r2SCAN run on KRu4O8 in No. 87 finished: average volume per atom = 11.8 Å³ per atom [experiment: volume = 11.75 Å³/atom (diffraction)]
r2SCAN+U run on CaMnBr4 in No. 43 finished: net spin moment = 0.00 Bohr magnetons per atom
r2SCAN run on MnGeO4 in Pnc2 finished: net spin moment = 0.00 Bohr magnetons per atom
r2SCAN+D3 run on CaF2·5H2O in No. 5 finished: density ρ = 1.74 g/cm3, energy relative to the most stable decomposition products = 26 meV atom⁻¹
r2SCAN+rVV10 run on Zn(OH)2 in Cm finished: average volume per atom = 7.8 Å³ per atom [experiment: Zn(OH)2 (P212121): volume = 10.69 Å³/atom (diffraction)]
PBE run on RhAl2B in No. 194 finished: net spin moment = 0.00 Bohr magnetons per atom
r2SCAN run on CaCoNi2B2 in No. 191 finished: average volume per atom = 10.8 Å³ per atom
DD-r2SCANH run on CaBe2N2 in No. 140 finished: calculated bandgap energy = 4.43 eV
r2SCAN run on NaHf2N3 in No. 36 finished: E_form = -1.51 eV atom⁻¹
r2SCAN+rVV10 run on K2V4O11 in No. 12 finished: shear elastic modulus = 36 GPa, Young's modulus (Y) = 92 GPa
r2SCAN run on MnCoGa2 in No. 136 finished: calculated bandgap energy = 0.00 eV
r2SCAN+U run on SrCr2O4 in No. 13 finished: density ρ = 4.82 g/cm3, energy relative to the most stable decomposition products = 19 meV atom⁻¹